Crystal  Space group  System  Theory  Result  lab value
La₃O₄I  P4/mmm  -  r²SCAN  D_calc 5.986 g/cm³; mean nearest-neighbour (NN) spacing 2.522 Å; cell parameter a 4.145 Å; length of lattice vector c 9.809 Å; avg. NN distance at the I site (20 neighbors) 3.952 Å  -
CaSrZnN₂  I4mm  -  r²SCAN  D_calc 4.151 g/cm³; mean nearest-neighbour (NN) spacing 2.082 Å; cell parameter a 3.738 Å; length of lattice vector c 12.66 Å; avg. NN distance at the Ca site (5 neighbors) 2.609 Å  -
ordered Al₀.₂₅In₀.₇₅P₀.₂₅As₀.₂₅Sb₀.₅  Cm  -  r²SCAN  D_calc 5.087 g/cm³; mean nearest-neighbour (NN) spacing 2.555 Å; cell parameter a 8.700 Å; unit-cell parameter b 8.759 Å; length of lattice vector c 7.546 Å; conventional-cell β 125.1 °  -
LaAlSe₂  Pmn2₁  -  GGA-PBEsol  D_calc 5.749 g/cm³; mean nearest-neighbour (NN) spacing 2.693 Å; cell parameter a 4.108 Å; unit-cell parameter b 7.719 Å; length of lattice vector c 5.899 Å; average distance from the Al site to its first coordination shell 2.467 Å  -
Al₃BN₂As₂  Cm  -  r²SCAN  D_calc 4.009 g/cm³; mean nearest-neighbour (NN) spacing 1.888 Å; cell parameter a 12.47 Å; unit-cell parameter b 3.412 Å; length of lattice vector c 5.893 Å; conventional-cell β 117.1 °  -
Tl₂LiIrCl₆  I4/m  -  GGA-PBEsol  D_calc 5.925 g/cm³; mean nearest-neighbour (NN) spacing 2.526 Å; cell parameter a 6.697 Å; avg. NN distance at the Tl site (12 neighbors) 3.456 Å  -
ordered AlP₀.₄As₀.₆  R3m  -  r²SCAN  D_calc 3.194 g/cm³; mean nearest-neighbour (NN) spacing 2.406 Å; cell parameter a 3.958 Å; length of lattice vector c 48.48 Å; avg. NN distance at the Al site (4 neighbors) 2.424 Å  -
ordered In₀.₂₅Ga₀.₅Al₀.₂₅Sb  R3m  -  r²SCAN  D_calc 5.216 g/cm³; mean nearest-neighbour (NN) spacing 2.680 Å; cell parameter a 4.420 Å; length of lattice vector c 43.36 Å; avg. NN distance at the Sb site (4 neighbors) 2.709 Å  -
PtTeS  P3m1  -  r2SCAN+D3(BJ)  D_calc 9.427 g/cm³; mean nearest-neighbour (NN) spacing 2.540 Å; mean nearest-neighbour (NN) distance of sulfur for a coordination number of 3 2.499 Å; mean nearest-neighbour (NN) distance of tellurium for a coordination number of 3 2.622 Å  -
ZrMoNi₂Ge₄  P4mm  -  r²SCAN  D_calc 8.174 g/cm³; mean nearest-neighbour (NN) spacing 2.514 Å; cell parameter a 3.681 Å; length of lattice vector c 8.925 Å; avg. NN distance at the Mo site (12 neighbors) 2.796 Å  -
ordered Mg₀.₄Cd₀.₂Zn₀.₄Te  Imm2  -  r²SCAN  D_calc 4.832 g/cm³; mean nearest-neighbour (NN) spacing 2.723 Å; cell parameter a 4.473 Å; unit-cell parameter b 4.478 Å; length of lattice vector c 31.90 Å; avg. NN distance at the Te site (4 neighbors) 2.749 Å  -
ZrIrCoAl  F4̄3m  biaxially strained by +2.4% in the (001) plane  r²SCAN  D_calc 9.912 g/cm³; mean nearest-neighbour (NN) spacing 2.720 Å; shortest bond length from Ir to its first coordination sphere 2.720 Å; distance from Ir to its farthest first-shell neighbor 2.720 Å; perpendicular strain ε_⊥ along the (001) normal -2.310 %  -
SrSF₆  C2  -  GGA-PBEsol  D_calc 3.288 g/cm³; avg. NN distance at the Sr site (10 neighbors) 2.692 Å  -
Ni₃Sn  I4/mmm  -  r²SCAN  D_calc 9.741 g/cm³; mean nearest-neighbour (NN) spacing 2.583 Å; cell parameter a 3.774 Å; length of lattice vector c 7.054 Å; minimum pair distance r_min around Sn sites 2.583 Å  -
Ti3Ta  Cmcm  -  GGA-PBEsol  D_calc 7.981 g/cm³; mean nearest-neighbour (NN) spacing 2.762 Å; cell parameter a 6.517 Å; unit-cell parameter b 9.488 Å; length of lattice vector c 4.368 Å; avg. NN distance at the Ta site (10 neighbors) 2.841 Å  -
Sr₂PdAg  R3m  -  r²SCAN  D_calc 4.574 g/cm³; mean nearest-neighbour (NN) spacing 2.970 Å; cell parameter a 4.615 Å; length of lattice vector c 23.00 Å; avg. NN distance at the Ag site (3 neighbors) 2.665 Å  -
Zr₂Zn  I4/mmm  -  GGA-PBEsol  D_calc 6.966 g/cm³; mean nearest-neighbour (NN) spacing 2.885 Å; cell parameter a 3.255 Å; length of lattice vector c 11.15 Å; avg. NN distance at the Zr site (12 neighbors) 3.084 Å  a = 3.3, c = 11.26 Å (MoSi2 type)
Cs₂SF₄Cl₂  I4/m  -  r²SCAN  D_calc 2.936 g/cm³; mean nearest-neighbour (NN) spacing 2.221 Å; cell parameter a 7.204 Å; length of lattice vector c 9.696 Å; avg. NN distance at the S site (4 neighbors) 1.823 Å  -
Cu₂HgSiSe₄  I4̄2m  -  r²SCAN  D_calc 6.183 g/cm³; mean nearest-neighbour (NN) spacing 2.382 Å; cell parameter a 5.758 Å; length of lattice vector c 10.88 Å; avg. NN distance at the Se site (4 neighbors) 2.457 Å  Cu2HgSiSe4 (wurtz-stannite, Pmn21): density 6.248 g/cm³ (300 K, X-ray)
Mo6RuCu  Pm-3  -  GGA-PBEsol  D_calc 10.47 g/cm³; mean nearest-neighbour (NN) spacing 2.515 Å; cell parameter a 4.897 Å; avg. NN distance at the Ru site (12 neighbors) 2.739 Å  -
NaMgSb  P4/nmm  -  r²SCAN  D_calc 3.415 g/cm³; mean nearest-neighbour (NN) spacing 2.987 Å; cell parameter a 4.644 Å; length of lattice vector c 7.622 Å; avg. NN distance at the Na site (9 neighbors) 3.469 Å  a = 4.653 Å
VZr₂Se₆  P3̄1m  -  r2SCAN+D3(BJ)  D_calc 5.486 g/cm³; mean nearest-neighbour (NN) spacing 2.585 Å; cell parameter a 6.370 Å; length of lattice vector c 6.092 Å; mean nearest-neighbour (NN) distance of selenium for a coordination number of 3 2.632 Å  -
Nb3Co2Cu  P-3m1  -  r²SCAN  D_calc 8.966 g/cm³; mean nearest-neighbour (NN) spacing 2.551 Å; cell parameter a 4.292 Å; length of lattice vector c 5.342 Å; average distance from the Nb site to its first coordination shell 2.836 Å  -
SrZn₂N₂  P3̄m1  -  r²SCAN  D_calc 6.101 g/cm³; mean nearest-neighbour (NN) spacing 2.230 Å; cell parameter a 3.528 Å; length of lattice vector c 6.223 Å; avg. NN distance at the Zn site (4 neighbors) 2.137 Å  -
Ta6Zn2AlIn3  I4mm  -  r²SCAN  D_calc 12.45 g/cm³; mean nearest-neighbour (NN) spacing 2.836 Å; cell parameter a 4.091 Å; length of lattice vector c 25.32 Å; avg. NN distance at the Ta site (12 neighbors) 2.925 Å  -
BaCaAlAu2  I-4m2  -  r²SCAN  D_calc 7.492 g/cm³; mean nearest-neighbour (NN) spacing 3.001 Å; cell parameter a 4.583 Å; length of lattice vector c 12.63 Å; avg. NN distance at the Al site (8 neighbors) 3.053 Å  -
ZrAuCuSn  Pmmm  -  r²SCAN  D_calc 10.64 g/cm³; mean nearest-neighbour (NN) spacing 2.944 Å; cell parameter a 4.131 Å; unit-cell parameter b 4.195 Å; length of lattice vector c 4.238 Å; avg. NN distance at the Cu site (12 neighbors) 2.961 Å  -
KLiBeTe₂  P3m1  -  r²SCAN  D_calc 3.788 g/cm³; mean nearest-neighbour (NN) spacing 2.715 Å; cell parameter a 4.381 Å; length of lattice vector c 8.181 Å; avg. NN distance at the Be site (4 neighbors) 2.628 Å  -
CsNbS2  P-6m2  -  r²SCAN  D_calc 5.316 g/cm³; mean nearest-neighbour (NN) spacing 2.746 Å; cell parameter a 3.531 Å; length of lattice vector c 8.385 Å; avg. NN distance at the Cs site (14 neighbors) 3.555 Å  -
MnHgS2  P3m1  -  HSE  D_calc 5.451 g/cm³; mean nearest-neighbour (NN) spacing 2.487 Å; cell parameter a 4.114 Å; length of lattice vector c 19.93 Å; avg. NN distance at the Mn site (4 neighbors) 2.473 Å  -
ordered NdNiGe₀.₅Si₀.₅  P6̄m2  -  GGA-PBEsol  D_calc 7.418 g/cm³; mean nearest-neighbour (NN) spacing 2.574 Å  -
Cu₂CdSiTe₂S₂  Fmm2  -  HSE  D_calc 5.152 g/cm³; mean nearest-neighbour (NN) spacing 2.361 Å; cell parameter a 8.179 Å; unit-cell parameter b 8.335 Å; length of lattice vector c 11.10 Å; mean nearest-neighbour (NN) distance of sulfur for a coordination number of 4 2.390 Å  -